First-principles data

In the lab, HfO2 (phase not stated) shows a density of 10.2 g/cm³. Within PBEsol, rutile HfO2 in P42/mnm is found to have a density ρ of 9.394 g cm⁻³, an average distance from each atom to its closest neighbor of 2.079 Å, a length of lattice vector a of 4.819 Å, a length of lattice vector c of 3.204 Å and a mean bond length between the Hf site and its 6 nearest neighbours of 2.081 Å.
Within PBEsol, InB2N2P in P3m1 is found to have a lowest optical phonon frequency at Γ (imaginary shown as negative) of 118.1 cm-1.
As measured, BaO2 (I4/mmm) at ambient pressure has a volume of 16.52 Å³/atom (diffraction). Within PBE, BaO2 in Pnma (at 1.5 GPa) is found to have an average volume per atom of 17 Å^3/atom.
Within PBE, hafnium germanate in P-4m2, tetragonal is found to have a calculated min. direct gap of 1.012 eV.
Within vdW-DF-cx, NbVSi2 in Immm (remark: doubtful: it includes the strain energy of another functional's geometry) is found to have a ΔH_f of -0.3 eV/atom.
Within HSE06@PBE, YLaMgO4 in I4mm, tetragonal is found to have a calculated energy band gap of 4.5 eV.
ordered SnGe0.5Si1.5N4 in Pm, monoclinic (-3% (010) biaxial strain) was studied in PBE, where its average volume per atom equals 12 Å^3/atom.
In experiments on ZrSe2 (P-3m1), the smallest direct gap is 1.61 eV. Within HSE06, zirconium(IV) selenide in Pca21, orthorhombic is found to have a calculated min. direct gap of 1.584 eV.
Within optB88-vdW, TiReSe4 in P21/m is found to have a ΔH_f of -0.7 eV/atom.
Within GFN1-xTB (tight binding), W3MoS8 in Imm2 (+0.75% shear strain between [100] and [010]) (remark: doubtful) is found to have a m_e* of 0.88 m_e.
delafossite copper indium oxide (+1.5% (11-20) biaxial strain) was studied in PBEsol, where its strain energy equals 5.065 meV/atom and its direction-averaged in-plane stress σ_ip (positive for tension) equals 3.932 GPa.
Si2As2O in Cmc21, orthorhombic was studied in SevenNet-l3i5 (machine-learned potential), where its isotropic shear modulus μ (Hill approximation) equals 23.38 GPa, its E_VRH equals 55.71 GPa, its Poisson's ratio ν_H in the Hill approximation equals 0.192, its longitudinal wave velocity of the polycrystalline aggregate equals 4.090 km s⁻¹, its transverse elastic wave velocity in the polycrystal equals 2.527 km s⁻¹ and its θ_D from elastic constants equals 305.0 K.
TaNb2TiO8 in Pm, monoclinic (-0.8% (010) biaxial strain) was studied in SevenNet-l3i5 (machine-learned potential), where its strain energy equals 1.398 meV/atom and its direction-averaged in-plane stress σ_ip (positive for tension) equals -2.329 GPa.
Within GFN1-xTB (tight binding), GeSi5 in P3m1, trigonal (pressure: 1 GPa) is found to have a lowest optical phonon frequency at Γ (imaginary shown as negative) of 50.88 cm-1.
Within PBEsol, PbSnSi2Ge4 in I-4, tetragonal (-2% (001) biaxial strain) is found to have a strain energy of 7.009 meV/atom and a direction-averaged in-plane stress σ_ip (positive for tension) of -2.252 GPa.
Within GFN1-xTB (tight binding), In3Ga2AlN6 in Cm is found to have an isotropic shear modulus μ (Hill approximation) of 37.08 GPa and an E_VRH of 97.35 GPa.
Within PBE, PtTiSi in F-43m, cubic is found to have a length of lattice vector a of 5.902 Å, a density ρ of 8.758 g cm⁻³ and an average distance from each atom to its closest neighbor of 2.556 Å.
Within MACE-MPA-0 (machine-learned potential), LiSr4Mg in I422 is found to have a lowest optical phonon frequency at Γ (imaginary shown as negative) of 26.68 cm-1.
TiPS3 in R-3, rhombohedral was studied in r2SCAN, where its near-Fermi-level density of states (DOS, window half-width ≈ 0.2 eV) equals 0.244 states/eV per atom, its spin polarization ratio near the Fermi energy equals -37.85 % and its highest spin moment of any atom equals 0.850 μ_B.
Within PBEsol, MoW3VC4N in Cm, monoclinic is found to have an average volume per atom of 10 Å^3/atom.
As measured, unstrained Cd5SeTe4 (alloy, F-43m) has a band gap of 1.43 eV (photoluminescence). Within PBEsol, Cd5SeTe4 in I4/mmm (+2% uniaxial strain along [110]) is found to have a calculated energy band gap of 0.0 eV.
Experimentally, MgTe (F-43m) has a band gap of 3.6 eV. B8 magnesium telluride was studied in GLLB-SC, where its calculated min. direct gap equals 3.361 eV.
Within PBE, ordered Ba0.5Sr0.5Bi3 in P4/mmm, tetragonal (-2% [100] uniaxial strain) (remark: doubtful) is found to have a near-Fermi-level density of states (DOS, window half-width ≈ 0.2 eV) of 0.546 states/eV per atom and a strain energy of 0.368 meV/atom.
ordered Ga0.5Al0.5P in P3m1, trigonal (pressure: 1.5 GPa) was studied in GFN1-xTB (tight binding) (remark: without LO-TO splitting), where its highest optical phonon frequency at Γ equals 386 cm-1.